Computed values

* ordered Zr0.25Ti0.75Si2 in Cm, neutral vacant titanium site (site 1 of 2), 24-atom supercell, referenced to the pure elements: DFT-PBE (remark: doubtful: it includes the strain energy of another functional's geometry) defect formation enthalpy ΔH_f 3.30 eV
* LaPt2Si2 in P4/nmm, (100) surface, 8.6 Å film: PET-OMat-S (machine-learned potential) specific surface energy 1.08 J/m²
* VNbO4 in F222: PET-OMat-S (machine-learned potential) V/N 12.9 Å^3/atom
* ordered Sn0.5Ge0.5SSe in Pm, nanosheet, number of layers: 4: PET-MAD-S 1.6+D3(BJ) (machine-learned potential) cleaving energy 0.38 J/m²
* RhCo3Ni4Al8 in P4/mmm, Cd substituting for Al (site 1 of 4), 6.25% Cd: DFT (LDA) lattice parameter a 2.827 Å, lattice constant c 23.19 Å, ⟨d_NN⟩ (dopant site, 14-fold coordination) 2.704 Å, volumetric strain based on volume per atom 1.568 %
* ordered AlP0.2As0.8 (100) surface in Imm2, 6.0 Å thick: HSE06@PBE calculated energy gap 0.93 eV
* MoSeTe in P-3m1, nanosheet, number of layers: 4: PBE+D3(BJ) ionization potential (IP) 4.82 eV
* BaPb3 in R-3m: DFT-PBE V/N 34.8 Å^3/atom
* ordered In0.4Ga0.2Al0.4As (11-20) surface in R3m, 8.3 Å thick: DFT (LDA) EA 4.21 eV
* monoclinic GaAlO3 (001) surface in C2/m, 16.7 Å thick: DFT-PBEsol EA 4.78 eV
* tetragonal NiZn: DFT-PBEsol formation energy from the elements -0.27 eV atom⁻¹
* ordered In0.5Ga0.5Sb in Cm: PET-MAD-S 1.6 (machine-learned potential) V/N 32.0 Å^3/atom
* Hf2ZrTi2N5 in C2/m, neutral Hf-on-Ti antisite, 30-atom cell: DFT-r2SCAN avg. 1NN radial relaxation around the defect (+ outward, − inward) 0.012 Å, maximum host-atom displacement Δr_max 0.061 Å
* Bi2Te2S in R3m, nanosheet, number of layers: 2: MACE-MPA-0+D3(BJ) (machine-learned potential) cleaving energy 0.42 J/m²
* Pb3SiC2, neutral silicon antisite on the lead site (next to 1 Si) in a sheet, 24-atom supercell, referenced to the pure elements: MACE-MPA-0 (machine-learned potential) defect formation enthalpy ΔH_f 0.43 eV
* beta-SrSi2 (110) surface in I4_1/amd, 4.7 Å thick: PBEsol+D3(BJ) WF 2.96 eV
* SnZnSi2O6 (001) surface in C2/c, 5.1 Å thick: PET-OMAD-S (machine-learned potential) specific surface energy 0.62 J/m²
* WMoN2 in P63/mmc, S substituting for N, 1 in 16: AM05 electronic DOS in a window of about ±0.4 eV centered on the Fermi energy 0.443 states/eV per atom
* D019 Fe3Ge in P63/mmc, (0001) surface, 6.2 Å film: DFT-PBEsol net magnetic moment μ 1.67 Bohr magnetons per atom
* 24H-CdI2, nanosheet, number of layers: 2: r2SCAN+D3(BJ) electron effective mass 0.46 m_0
* MgGeO3 in C2/m: DFT-PBEsol calculated max. energy gap near E_F 2.673 eV, calculated gap between the highest occupied and lowest unoccupied levels 2.673 eV [expt.: MgGeO3 (Pbca): optical gap 5.68 eV (polycrystal, 295 K, diffuse reflectance)]
* TiZrNTe2 in R3m, nanosheet, number of layers: 3: DFT-r2SCAN (remark: doubtful) WF 4.47 eV
* LiAlO2 in P41212, (001) surface, 9.4 Å film: DFT-HSE06 EA 2.04 eV
* Ca3Rh4Sn13 in Pm-3n, Al substituting for Sn (12-fold site), 1 in 26: DFT-r2SCAN electronic DOS in a window of about ±0.4 eV centered on the Fermi energy 0.364 states/eV per atom